| Crystal | Space group | experiment | Functional | Volume [A^3/atom] |
|---|---|---|---|---|
| praseodymium bismuth telluride (Pr3BiTe2) | Cmmm, no. 65 | - | r²SCAN+rVV10 | 33.2 |
| potassium lithium zinc oxide (KLiZnO2) | C2/m, no. 12 | - | DFT-r2SCAN | 12.7 |
| strontium bismuth oxide (Sr3Bi2O) | Pbam, no. 55 | - | DFT-r2SCAN | 31.0 |
| monoclinic Bi2Te4O11 | - | volume 15.40 Å³/atom (diffraction) | DFT-HSE06 | 16.0 |
| melilite-type MgBa2Ge2O7 | - | - | r²SCAN+U | 16.3 |
| Sc3Ir intermetallic | Pnma, no. 62 | - | DFT-r2SCAN | 21.4 |
| Ti2Cu3 | P4/nmm | volume 13.67 Å³/atom (diffraction) | r²SCAN+rVV10 | 13.4 |
| samarium(III) sulfide (Sm2S3) | Pnma, no. 62 | - | HSE06+D3 | 21.8 |